trigonal Mo2S3Se (P3m1, #156) (uniaxial strain ∥ [11-20]: +2.4%) was studied in GGA-PBE, where its calculated band gap Eg equals 0.60 eV. Experiment gives Mo2S3Se (alloy, P63/mmc) an optical gap of 1.79 eV (1 layer, photoluminescence).

Within MACE-MPA-0+D3(BJ) (machine-learned potential), ScPb2BiO6 (Pmm2) (remark: without LO-TO splitting) is found to have an ω_max(Γ) of 616 cm^-1.

cubic Ga2LiAu (Fm-3m, #225) was studied in GGA-PBE, where its DOS near EF (about ±0.2 eV) equals 0.289 states/eV per atom and its average Fermi velocity equals 10.39 10⁵ m/s.

Within PBE+D4, 2H-AlN ((0001) in-plane biaxial strain of +1.2%) is found to have a static dielectric constant κ of 8.7. When unstrained AlN (P63mc) is measured, the static permittivity is 8.8 (at 10 GHz).

rhombohedral Zn4MgO5 (R3m, #160) (under biaxial strain of +4.5% in the (0001) plane, other dimensions fixed) was studied in LDA, where its CBM effective mass equals 0.13 m0.

Within GGA-PBEsol, trigonal ZnCd5O6 (P-3m1, #164) ((0001) in-plane biaxial strain of +3%) is found to have an ε⊥ (normal to the (0001) plane) of -3.185 %.

Within Stillinger-Weber (force field), hexagonal ZnCdS2 (P6_3mc, #186) ((10-10) in-plane biaxial strain of -1%) is found to have an E(ε) − E(0) of 2.122 meV/atom and a mean in-plane normal stress in the tension-positive convention of -1.562 GPa.

rhombohedral TiPbO3 (R3m, #160) was studied in LDA, where its calculated band gap Eg equals 1.98 eV.

Within r²SCAN+D3(BJ), trigonal SnGeSSe3 (P3m1, #156) (uniaxial strain ∥ [1-100]: +2%, transverse dimensions constant) is found to have an E(ε) − E(0) of 3.456 meV/atom and a σ (uniaxial, tension positive) of 2.360 GPa.

Within GGA-PBEsol, monoclinic SnCu2S3 (uniaxial strain ∥ [010]: -3.6%) is found to have an E(ε) − E(0) of 6.576 meV/atom and a σ (uniaxial, tension positive) of -2.848 GPa.

trigonal AlInPSb (P3m1, #156) ((10-10) in-plane biaxial strain of -2.4%) was studied in r²SCAN+SOC, where its calculated band gap Eg equals 0.00 eV.

Within GGA-PBEsol, trigonal Al2YScO6 (P-3m1, #164) ((11-20) in-plane biaxial strain of -0.8%) is found to have an ε⊥ (normal to the (11-20) plane) of 0.814 %.

orthorhombic ZnMg3O4 (Cmmm, #65) was studied in SevenNet-l3i5 (machine-learned potential), where its energy relative to the P4/mmm phase equals -0.42 meV/atom.

monoclinic Mn3NiTe4 (C2/m, #12) was studied in LDA, where its net spin moment equals 0.37 μ_B/atom.

Within SevenNet-l3i5 (machine-learned potential), monoclinic NiPt3Ge2Si2 (Pm, #6) ((001) in-plane biaxial strain of -1.5%) is found to have an E(ε) − E(0) of 3.006 meV/atom and a mean in-plane normal stress in the tension-positive convention of -2.098 GPa.

Within r²SCAN+rVV10, Al2B2N3Sb (Amm2) (at 2 GPa) is found to have a DOS near EF (about ±0.2 eV) of 0.154 states/eV per atom.

Within LDA, monoclinic Mn3Cd2O8 (C2/m, #12) is found to have a smallest first-neighbour distance of oxygen of 1.828 angstrom and a first-shell O bond distance (max.) of 1.956 angstrom.

Ta3VO10 (Amm2) (+0.8% biaxial strain in the (001) plane) was studied in GGA-PBEsol, where its E(ε) − E(0) equals 1.106 meV/atom and its mean in-plane normal stress in the tension-positive convention equals 1.355 GPa.

Within r²SCAN, B3 TiC is found to have a volume per atom of 13.1 Å³/atom. In the lab, TiC (Fm-3m) shows a volume of 10.13 Å³/atom (diffraction).

Mn5FeSn2 (Amm2) (+2.4% biaxial strain in the (010) plane) was studied in rev-vdW-DF2, where its net spin moment equals 1.34 μ_B/atom.

Within GGA-PBE, cubic PbRbI3 is found to have a CBM effective mass of 0.17 m0.

Within GGA-PBEsol, hexagonal VN (P6_3/mmc, #194) ((0001) in-plane biaxial strain of +0.5%) is found to have a volume per atom of 8.4 Å³/atom. In the lab, unstrained VN (Fm-3m) shows a volume of 8.82 Å³/atom (293 K, diffraction).

CuInO2 (Pna21) (at 8 GPa) was studied in GGA-PBE, where its ρ_calc equals 6.840 g/cm^3, its mean distance to the closest neighbouring atom equals 1.954 angstrom and its minimum Cu–neighbor distance d_min equals 1.904 angstrom.

HfTi3O8 (P-4m2) was studied in GGA-PBE, where its volume per atom equals 12.3 Å³/atom.